Calculated properties

formula & space group & system & functional & remark & result & lab value \\
\hline
Ta$_3$VO$_{10}$ & P4mm, #99 & same cell size and shape as Ta$_3$NbO$_{10}$ & DFT (PBEsol) & - & average nearest-neighbor distance ⟨d$_{NN}$⟩ 1.886 Å; mean V-site bond distance (CN = 5) 1.838 Å & - \\
ordered AlAs$_{0.75}$Sb$_{0.25}$ & Cm, #8 & +1% equibiaxial strain in (010) & DFT (PBEsol) & - & directional harmonic mean hole mass ⟨1/m$_h$*⟩⁻¹ 0.198 m_e & - \\
In$_2$GaN$_3$ & P3m1, #156 & - & GFN1-xTB (tight binding) & - & atomic volume 16 Å3/atom & - \\
cassiterite (tin dioxide) & - & - & GLLB-SC & - & electron effective mass m* 0.23 m_e & electron mass = 0.3 m_e (density-of-states) \\
CsW$_2$N$_6$ & Fd$\bar{3}$m, #227 & - & DFT (PBEsol) & - & ρ 6.435 g/cm³; average nearest-neighbor distance ⟨d$_{NN}$⟩ 2.129 Å; lattice parameter a 10.65 Å; mean N-site bond distance (CN = 2) 1.968 Å & - \\
Pb$_5$HgTe$_6$ & P$\bar{6}$m2, #187 & - & MACE-MPA-0 (machine-learned potential) & - & lowest zone-centre optic mode frequency (negative when imaginary) 17.44 1/cm & - \\
InGa$_2$Sb$_3$ & P3m1, #156 & - & PET-OMat-S+D3(BJ) (machine-learned potential) & - & lowest zone-centre optic mode frequency (negative when imaginary) 28.88 1/cm & - \\
Zr$_4$Mo$_5$Fe$_3$ & C2/m, #12 & +2% [010] uniaxial strain, lateral dimensions fixed & DFT (PBE) & - & magnetic moment 0.4 μB per atom & - \\
ordered ZnSe$_{0.5}$Te$_{0.5}$ & P3m1, #156 & - & PET-OMat-S+D3(BJ) (machine-learned potential) & without LO-TO splitting & highest phonon wavenumber at q = 0 (without LO–TO splitting) 212 1/cm & - \\
Zr$_2$TiMoSe$_8$ & P2/m, #10 & ε_[010] = -4.5%, uniaxial & PBE+D3(BJ) & doubtful: the average over energy may be far from the value at the Fermi level itself, and can even change the other way & mean density of states in a window of roughly ±0.4 eV centred on E$_F$ 0.469 states/eV per atom & - \\
Pt4V2Nb2O13 & Imm2 & - & PBE+U & - & atomic volume 16 Å3/atom & - \\
HfAuTeSe & R3m, #160 & pressure: 8 GPa & DFT (PBEsol) & - & lattice parameter a 3.525 Å; lattice parameter c 22.71 Å; ρ 11.87 g/cm³; average nearest-neighbor distance ⟨d$_{NN}$⟩ 2.728 Å; mean Au-site bond distance (CN = 6) 2.821 Å & - \\
YNbO2Se2 & P-4m2 & - & SevenNet-l3i5 (machine-learned potential) & doubtful: it relaxed to a cell whose proportions differ from the given one's by over 8% & ΔH$_f$ -1.3 eV per atom & - \\
body-centered cubic titanium & - & - & DFT (PBE) & - & ρ 4.605 g/cm³; average nearest-neighbor distance ⟨d$_{NN}$⟩ 2.820 Å; lattice parameter a 3.256 Å; mean Ti-site bond distance (CN = 8) 2.820 Å & density = 4.35 g/cm³ (β (bcc)), a = 3.32 Å (β, bcc, above 880 C) \\
NbWSn$_2$S$_8$ & Cm, #8 & ε_[100] = +2%, uniaxial & optB88-vdW & - & mean density of states in a window of roughly ±0.4 eV centred on E$_F$ 0.373 states/eV per atom & - \\
cubic cesium lead bromide & Pm$\bar{3}$m, #221 & ε_[110] = +1%, uniaxial & CHGNet 0.3.0 (machine-learned potential) & without LO-TO splitting & highest phonon wavenumber at q = 0 (without LO–TO splitting) 98 1/cm & - \\
H$_{12}$CuSnN$_2$O$_6$ & P$\bar{1}$, #2 & -1.5% equibiaxial strain in (100) & PBEsol+D3(BJ) & - & largest atomic spin magnetic moment 0.598 μ_B & - \\
In$_2$GaAsSb$_2$ & Pmn2$_1$, #31 & - & PET-OMat-S (machine-learned potential) & - & Debye temperature from elastic wave velocities 216.7 K & - \\
NbMoCo6 & P-6m2 & at 2.5 GPa & DFT (PBEsol) & - & lattice parameter a 5.049 Å; lattice parameter c 4.043 Å; ρ 10.09 g/cm³; average nearest-neighbor distance ⟨d$_{NN}$⟩ 2.444 Å & - \\
CsLaSi$_4$ & Pmmm, #47 & - & DFT (PBE) & - & mean density of states in a window of roughly ±0.2 eV centred on E$_F$ 0.310 states/eV per atom & - \\
K4Ag2AsBi & Amm2 & +1.5% biaxial strain in the (001) plane & DFT-LDA & - & theoretical direct gap E$_g$,dir 1.044 eV & - \\
rock-salt RbCl & Fm-3m & - & DFT (PBE) & - & theoretical direct gap E$_g$,dir 5.056 eV & band gap = 8.2 eV (rocksalt, 80 K, direct, Γ15(3/2)-Γ1 interband threshold, optical absorption) \\
cubic calcium ruthenium trioxide & Pm$\bar{3}$m, #221 & - & CHGNet 0.3.0 (machine-learned potential) & - & atomic volume 12 Å3/atom & CaRuO3 (Pnma): volume = 11.29 Å³/atom (diffraction) \\
ordered Hf$_{0.75}$Zr$_{0.25}$O$_2$ & P$\bar{4}$m2, #115 & pressure: 6 GPa & DFT (PBEsol) & - & directional harmonic mean hole mass ⟨1/m$_h$*⟩⁻¹ 1.112 m_e & - \\
Li$_4$MnCo$_3$O$_8$ & R$\bar{3}$m, #166 & -3% biaxial strain parallel to (0001), zero out-of-plane strain & DFT (PBEsol) & - & largest atomic spin magnetic moment 2.212 μ_B & - \\
rutile GeO2 & P42/mnm & at 7.5 GPa & GW (G0W0@LDA) & - & theoretical direct gap E$_g$,dir 4.150 eV & GeO2 (rutile, P42/mnm) at ambient pressure: band gap = 4.6 eV (single crystal, spectroscopic ellipsometry) \\
NiAuSn8 & C222 & +4.5% uniaxial strain along [001] & PET-OMAD-S (machine-learned potential) & - & atomic volume 24 Å3/atom & - \\
ordered CdS$_{0.5}$Se$_{0.5}$ & R3m, #160 & - & r2SCAN meta-GGA & - & Voigt–Reuss–Hill shear modulus 16.26 GPa; VRH-averaged elastic modulus E 44.48 GPa; stiffness matrix element C11 83.22 GPa; stiffness matrix element C12 44.80 GPa; stiffness matrix element C13 39.99 GPa & - \\
W2IrPt & Pmm2 & -0.75% biaxial strain in the (100) plane & r2SCAN meta-GGA & - & longest Pt–neighbour distance in the first coordination sphere 2.807 Å; out-of-plane strain normal to (100) 0.511 % & - \\
AlBiNi$_3$ & P$\bar{6}$m2, No. 187 & - & r2SCAN+rVV10 & - & mean density of states in a window of roughly ±0.2 eV centred on E$_F$ 0.582 states/eV per atom & - \\
LaSbSc2O6 & R32 & at 8 GPa & r2SCAN meta-GGA & - & electron effective mass m* 0.43 m_e & - \\
Zn$_4$SSe$_2$Te & Cm, #8 & - & Stillinger-Weber (force field) & - & atomic volume 24 Å3/atom & - \\